With PBEsol, we obtain for Ga2Te5 (space group I4/m, No. 87) (+2.25% uniaxial strain along [100]) a V/N of 30.5 Å³/atom.

Calculations on BaLaZn2In2 (space group P-3m1) with AM05 yield a V/N of 27.7 Å³/atom.

Calculations on Hf2PtNiGe2 (space group R3m, No. 160) with SCAN+rVV10 yield a V/N of 17.3 Å³/atom.

Calculations on CsZnBiF6 (space group P312, No. 149) (-1.5% biaxial strain in the (10-10) plane) with PBEsol yield a V/N of 20.5 Å³/atom.

With PBEsol, we obtain for TeO3 (space group R-3c, No. 167) (-1.2% biaxial strain in the (0001) plane) a V/N of 11.6 Å³/atom. When unstrained TeO3 (R-3c) is measured, the volume is 11.35 Å³/atom (diffraction).

Calculations on ZnCdSb2P2 (space group P1, No. 1) with r2SCAN yield a V/N of 24.9 Å³/atom.

Calculations on ZnSe (space group I4/m, No. 87) with HSE06 yield a V/N of 27.5 Å³/atom. Experiment gives ZnSe (F-43m) a volume of 22.76 Å³/atom (diffraction).

With rVV10, we obtain for NbMoS3Se (space group P3m1, No. 156) (+0.75% uniaxial strain along [11-20]) a V/N of 20.0 Å³/atom.

Calculations on KAgZrF6 (space group P312) with PBEsol yield a V/N of 18.6 Å³/atom.

With HSE06, we obtain for ScAuGe (space group P63mc) a V/N of 18.6 Å³/atom. As measured, it has a volume of 18.34 Å³/atom (diffraction).

Calculations on LiGaSSe (space group Cm) with rVV10 yield a V/N of 20.8 Å³/atom.

Calculations on RhGa2In (space group I-4m2) with LDA yield a V/N of 15.9 Å³/atom.

With vdW-DF2, we obtain for L12 Pt3Cd a V/N of 18.4 Å³/atom.

Calculations on MgZn6Se7 (space group R3m, No. 160) with r2SCAN yield a V/N of 23.2 Å³/atom.

With HSE12s, we obtain for Al5N2P2Sb (space group R3m) (+2.25% uniaxial strain along [11-20]) a V/N of 17.3 Å³/atom.

Calculations on AgGaZn5 (space group P4/mmm, No. 123) with HISS+SOC yield a V/N of 16.7 Å³/atom.

Calculations on CsSnFBr2 (space group P21/m, No. 11) with PBEsol yield a V/N of 30.3 Å³/atom.

With SevenNet-l3i5 (machine-learned potential), we obtain for VTiCN (space group R3m, No. 160) a V/N of 9.4 Å³/atom.

Calculations on Ag2InGaTe4 (space group I-42m) with PBEsol yield a V/N of 31.4 Å³/atom.

Calculations on stannite-type Cu2HgSnS4 (+1.5% biaxial strain in the (001) plane) with MACE-MPA-0 (machine-learned potential) yield a V/N of 22.1 Å³/atom.

With LDA, we obtain for SbTeSe (space group P-1) a V/N of 27.9 Å³/atom.

With LDA, we obtain for B2 MnPd (space group Pm-3m, No. 221) (-1% biaxial strain in the (110) plane) (remark: not the ground state) a V/N of 13.7 Å³/atom. In the lab, unstrained MnPd (Pm-3m) shows a volume of 15.63 Å³/atom (diffraction).

With HSE06, we obtain for Cd2HgIn3Sb3S3 (space group Cm, No. 8) a V/N of 30.7 Å³/atom.

With MS-PBEl, we obtain for Ti6O (space group Cmmm, No. 65) a V/N of 15.2 Å³/atom. In experiments on Ti6O (P-31m), the volume is 15.43 Å³/atom (diffraction).